Within revPBE, δ-WC (using the WN cell parameters) is found to have a density of states within about 0.2 eV of the Fermi level of 0.125 states/eV per atom. Within DFT (PBE), hcp Tc (P63/mmc) (-1.2% uniaxial strain along [1-100]) is found to have a volume of 14.5 Å³/atom. Measurements on unstrained Tc (P63/mmc) find a volume of 14.30 Å³/atom (diffraction). Ge3Sn3N8 (P-6) was studied in DFT (PBEsol), where its mean electron effective mass equals 0.16 m_e. Within DFT-LDA, Na2CoNiO4 (P-3m1) is found to have a density of states within about 0.2 eV of the Fermi level of 0.384 states/eV per atom, a spin polarisation near the Fermi level of 81.48 % and a largest spin moment on one atom of 0.716 μB. Within PET-OMAD-S (machine-learned potential), ZrV4N5 (Immm) is found to have a volume of 9.2 Å³/atom. Within DFT (PBEsol), a sheet of HfZrTiSe6 (-0.75% biaxial strain in its plane) is found to have a work function of 5.23 eV. ordered Ga0.5Al0.5Sb (R3m) (-1% (0001) biaxial strain) was studied in DFT-LDA, where its volume equals 27.6 Å³/atom. Within DFT (PBEsol), Pb3ZrTi2O9 (Cmmm) (under 2.5 GPa) is found to have a hole mass (harmonic mean over directions) of 0.448 m_e. A free-standing 2D crystal of RhO2 was studied in DFT (PBEsol), where its work function equals 6.88 eV. Within DFT (PBEsol), In2AlN3 (P-3m1) (-2.4% uniaxial strain along [11-20]) is found to have a volume of 11.0 Å³/atom. Within DFT (PBEsol), ordered SrCuSi0.5Ge0.5 (Pmm2) (+1% (001) biaxial strain) is found to have a density of states within about 0.2 eV of the Fermi level of 0.554 states/eV per atom, an energy relative to the unstrained cell of 0.844 meV/atom and a mean in-plane stress, positive in tension of 0.791 GPa. Within DFT (PBE), ZnSc (Pm-3m) (using the ZnEr cell parameters) is found to have a density of states within about 0.2 eV of the Fermi level of 1.071 states/eV per atom and a mean Fermi velocity of 3.330 10⁵ m/s. HfCrN2 (P3m1) was studied in DFT (PBE), where its density of states within about 0.2 eV of the Fermi level equals 0.534 states/eV per atom, its mean Fermi velocity equals 3.728 10⁵ m/s, its spin polarisation near the Fermi level equals -13.49 % and its largest spin moment on one atom equals 1.957 μB. InGaPAs (P3m1) (at 2 GPa) was studied in DFT (PBEsol), where its lattice constant a equals 4.014 Å, its lattice constant c equals 6.689 Å, its density equals 5.167 g/cm³, its mean distance to the nearest neighbour equals 2.447 Å, its shortest distance from P to its first shell of neighbours equals 2.419 Å and its longest distance from P to its first shell of neighbours equals 2.523 Å. Within HSE06 hybrid DFT, ordered ScGa0.5Al0.5O3 (R3) (under +2.25% shear between [0001] and [1-100]) is found to have a calculated band gap of 6.33 eV. Sr4Sc2Co2O9 (Fmmm) was studied in r2SCAN meta-GGA, where its net magnetic moment equals 0.00 μB/atom. Within DFT-LDA, a free-standing 2D crystal of SnSSe (using the TiSSe cell parameters) (remark: doubtful) is found to have an electron affinity of 4.84 eV. MnNi3Al2 (P4/mmm) (-2.25% uniaxial strain along [100], other dimensions held) was studied in PET-OMat-S (machine-learned potential), where its energy relative to the unstrained cell equals 3.359 meV/atom and its uniaxial stress, positive in tension equals -4.130 GPa. TiRuO3 (R3c) (-3% (0001) biaxial strain) was studied in r2SCAN meta-GGA, where its lattice constant a equals 4.734 Å, its lattice constant c equals 15.49 Å, its density equals 6.528 g/cm³, its mean distance to the nearest neighbour equals 1.961 Å, its shortest distance from O to its first shell of neighbours equals 1.942 Å and its longest distance from O to its first shell of neighbours equals 2.097 Å. Within DFT (PBE), LuInO3 (C2/m) is found to have a formation energy of -2.52 eV/atom. Within DFT (PBEsol), In5GaBi6 (P-4m2) (under biaxial strain of +1.5% in the (100) plane, other dimensions fixed) (remark: doubtful) is found to have a density of states within about 0.4 eV of the Fermi level of 0.281 states/eV per atom and an energy relative to the unstrained cell of 2.991 meV/atom. Within PBE0@PBE, a free-standing 2D crystal of Bi2Te3 (ε_biax = +0.5% in plane) is found to have an electron affinity of 4.01 eV. Within DFT (PBEsol), Gd2TiN3 (Immm) (-2% (100) biaxial strain) is found to have a lattice constant a of 3.302 Å, a lattice constant b of 4.622 Å, a lattice constant c of 9.799 Å, a density of 8.981 g/cm³, a mean distance to the nearest neighbour of 2.248 Å and a shortest distance from Ti to its first shell of neighbours of 2.179 Å. Within r2SCAN meta-GGA, Sc2Li2Sn (P4/mbm) is found to have a density of states within about 0.2 eV of the Fermi level of 1.074 states/eV per atom.